Calculations on 2H-AlN (at 4.5 GPa) with MACE-MPA-0+D3(BJ) (machine-learned potential) yield an average volume per atom of 10.2 Å^3/atom. In the lab, AlN (P63mc) at ambient pressure shows a volume of 10.43 Å³/atom (diffraction).